Simulation summary

## ordered In0.2Ga0.4Al0.4As (space group I-4m2, #119)
PBEsol0 results
remark: without LO-TO splitting
highest Γ-point phonon frequency: 393 cm^-1

## MoSi2-type Ti2Pd (space group I4/mmm), +0.75% biaxial strain in the (110) plane
r2SCAN meta-GGA results
cell length a: 3.104 Å
cell parameter along the c axis: 9.996 Å
mass density: 6.971 g cm⁻³
mean nearest-neighbour distance: 2.727 Å
d_min(Pd–first shell): 2.727 Å
first-shell Pd bond distance (max.): 2.752 Å
measured: unstrained Ti2Pd (C11b, I4/mmm): a = 3.09, c = 10.084 Å

## blue gold (AuIn2), -1.6% uniaxial strain along [111]
PBEsol+SOC results
mean atomic volume: 23.0 Å^3/atom
measured: unstrained AuIn2 (Fm-3m): volume = 22.91 Å³/atom (diffraction)

## LiNaPRb (space group R3m, #160), on the lattice of RbNaLiAs
HSE06 hybrid DFT results
calculated E_g: 0.63 eV